* CaGe, (001) film, about 8 Å thick, with Sc for the outermost Ca: r2SCAN work function 3.9 eV
* Ag2In3 intermetallic in P-3m1, (10-10) surface, 4.1 Å thin film: PBE work function 3.8 eV
* hafnium tungsten nitride HfWN2 in P-6m2, (11-20) surface, 8.8 Å thin film: PBE work function 4.2 eV
* cobalt hafnium zirconium silicide Co4HfZrSi4 in C2/m, (010) surface, 7.4 Å thin film: RPBE work function 4.2 eV
* B2 WMo, (110) surface, 17.8 Å thin film: r²SCAN+rVV10 work function 4.7 eV
* elemental tantalum in Im-3m, (111) surface, 8.5 Å thin film: PBE work function 3.8 eV; vs lab value: work function 4 eV (single crystal, (111) face, linear temperature fit extrapolated to 0 K, thermionic emission)
* WIrO4 in Cmmm, (010) surface, 6.6 Å film: PBE work function 5.1 eV
* RuGe2, (111) film, about 14 Å thick, with Ag for the outermost Ge: LDA work function 4.4 eV
* 2H graphite (carbon), two-dimensional structure, layer count 5: r²SCAN+rVV10 work function 4.3 eV; vs lab value: C (graphene, P63/mmc): work function 4.5 eV (monolayer, UPS)
* NbSi2, (0001) film, about 9 Å thick: r2SCAN work function 4.0 eV
* h-zirconium ruthenium phosphide in P-62m, (10-10) surface, 22.2 Å thin film: PBEsol work function 3.6 eV
* WMn2Sn intermetallic in Fm-3m, (110) surface, 8.6 Å thin film: PBE (remark: doubtful) work function 4.5 eV
* titanium platinum silicide TiPtSi2 in Pmn2_1, (010) surface, 10.9 Å thin film: PBE+rVV10L work function 4.2 eV
* tantalum(III) nitride in P6_3/mmc, (10-10) surface, 7.5 Å thin film: r²SCAN+rVV10 work function 4.5 eV; vs lab value: TaN (phase not stated): work function 4.3 eV (film, approximate, gate metal)
* Nb2C, (10-10) film, about 8 Å thick, with V for the outermost Nb: PBEsol work function 3.5 eV
* cobalt nickel silicide CoNiSi2 in Pmc2_1, (010) surface, 5.7 Å thin film: PBE work function 4.0 eV